Computed values

[HSE06@PBE] InGa2N3 (space group P3m1): computed band-gap energy = 1.40 eV
[PET-OMat-S (machine-learned potential)] Mg₂BiTe₂ (space group No. 194) (remark: doubtful: it includes the strain energy of another functional's geometry): ΔH_f = -0.25 eV per atom
[DFT (r2SCAN)] VReSe₂S₂, 2D sheet, in-plane uniaxial ε = +1%, ⊥ shortest lattice translation (remark: doubtful): CBM depth below vacuum = 4.45 eV
[MACE-MPA-0 (machine-learned potential)] TiCoPtAl (space group Pmmm), -1.6% biaxial strain in the (001) plane: elastic strain energy = 5.965 meV per atom, ⟨σ_∥⟩ (tension positive) = -4.471 GPa
[DFT (PBE)] LiMoP₂O₈ (space group No. 14), -3% [100] uniaxial strain: net spin moment = 0.08 μ_B/atom
[PET-OMat-S (machine-learned potential)] zinc blende GaSb: G_VRH = 30.09 GPa, E_Hill = 74.00 GPa, second-order elastic constant C11 = 74.13 GPa, second-order elastic constant C12 = 31.42 GPa, second-order elastic constant C44 = 37.85 GPa, Poisson's ratio (Voigt–Reuss–Hill average) = 0.230; vs expt.: shear modulus 35.4 GPa (zincblende, isotropic polycrystal average), Young's modulus 76 GPa (sphalerite), C11 89.7 GPa (302 K, ultrasonic pulse-echo), C12 40.33 GPa (298 K, ultrasonic wave velocities), C44 43.16 GPa (298 K, ultrasonic wave velocities), Poisson's ratio 0.3 (sphalerite)
[DFT (LDA)] CSi3 (space group P-4m2), at 9 GPa: atomic volume = 13.6 Å³ per atom
[DFT (PBEsol)] SrBrI, sheet (remark: doubtful): ionisation energy = 6.70 eV
[DFT (LDA)] MoSSe (space group No. 187), under an applied pressure of 1 GPa (remark: without LO-TO splitting): highest Γ-point phonon frequency = 466 cm-1; vs expt.: MoSSe (P3m1): highest zone-centre phonon 442 cm⁻¹ (film, 1 layer, 10 K, Raman)
[DFT (PBEsol)] Na2LiS3 (space group Amm2): computed band-gap energy = 0.45 eV
[DFT (PBE)] Ti₂CdSi (space group No. 139) (remark: doubtful: it includes the strain energy of another functional's geometry): E − E(Pmmm ordering) = 9.323 meV per atom
[PBE+D3(BJ)] ordered Mo₀.₂₅W₀.₇₅S₂ (space group No. 160), -0.75% equibiaxial strain in (0001): elastic strain energy = 1.963 meV per atom, ⟨σ_∥⟩ (tension positive) = -2.287 GPa